Computed values

formula	symmetry	case	experiment	functional	remark	result
InGaN2	P3m1	(11-20) surface, 8.4 Å film	-	PET-OMat-S+D3(BJ) (machine-learned potential)	-	E_surf 1.56 J/m^2
Pb2ZrTiO6	I4mm	-	-	DFT-PBEsol	-	maximum zone-centre phonon frequency ω_max of the modelled cell 800.7 cm-1
TiVCu3In3	P4mm	neutral Va(Ti) center, 32-atom supercell	-	DFT-PBEsol	doubtful	D(E) averaged from about 0.4 eV below to about 0.4 eV above EF 0.647 states/eV per atom; spin polarisation near the Fermi level 6.85 %; cell spin magnetic moment 1.164 Bohr magnetons; max. atomic spin moment ms 1.702 Bohr magnetons
TaMoS2Se2	P-6m2	neutral S(Se) center, 24-atom supercell	-	PBE+D3(BJ)	doubtful	D(E) averaged from about 0.4 eV below to about 0.4 eV above EF 0.380 states/eV per atom
W2MoSi6	C2/m	-	-	SevenNet-0 (machine-learned potential)	-	lowest zone-center optical phonon frequency (negative if imaginary) 80.73 cm-1
Mg3Zn2O5	R-3m	neutral Zn vacancy, 40-atom cell	-	DFT-PBEsol	-	cell spin magnetic moment 1.98 Bohr magnetons; max. atomic spin moment ms 0.251 Bohr magnetons
chalcopyrite CuGaSe2	I-42d	(110) surface, 7.9 Å film	-	r2SCAN+D3(BJ)	-	valence band maximum below the vacuum level 5.29 eV
TaMoN2	Pmm2	-	-	DFT (LDA)	-	D(E) averaged from about 0.4 eV below to about 0.4 eV above EF 0.392 states/eV per atom
HfO2	P42/nmc	-	HfO2 (phase not stated): band gap = 5.9 eV	HSE06@PBE	-	theoretical max. energy gap near EF 6.542 eV; theoretical HOMO-LUMO gap 6.542 eV
ordered Ta0.5Nb0.5P2	Cm	-	-	DFT-PBE	-	volume 16.1 Å3/atom
TaN(10-11)	P-62m	4.9 Å thick	-	DFT-PBE	-	D(E) averaged from about 0.2 eV below to about 0.2 eV above EF 0.316 states/eV per atom
Y2O2BrCl	P4mm	-	-	DFT-PBEsol	doubtful: it includes the strain energy of another functional's geometry	ΔE_mix vs. P4/nmm YOCl and P4/nmm YOBr 14.07 meV/atom
L12 TiZn3(111)	Pm-3m	6.7 Å thick	-	DFT-PBEsol	-	D(E) averaged from about 0.2 eV below to about 0.2 eV above EF 0.901 states/eV per atom
Cu2MnSnS4	Fmm2	-	Cu2MnSnS4 (I-42m): ordered moment = 4.28 μB (single crystal, for Mn, 2 K, single-crystal neutron diffraction)	r2SCAN+rVV10	-	max. atomic spin moment ms 4.136 Bohr magnetons
Hf2Sn2S3Se5	Pm	neutral Vac(S) center (site 2 of 3), 24-atom supercell, elemental reference states	-	DFT-PBE	doubtful: it includes the strain energy of another functional's geometry	formation energy E_f 1.23 eV
MnP-type NiSi(001)	-	8.4 Å thick	-	DFT-PBE	-	E_surf 1.88 J/m^2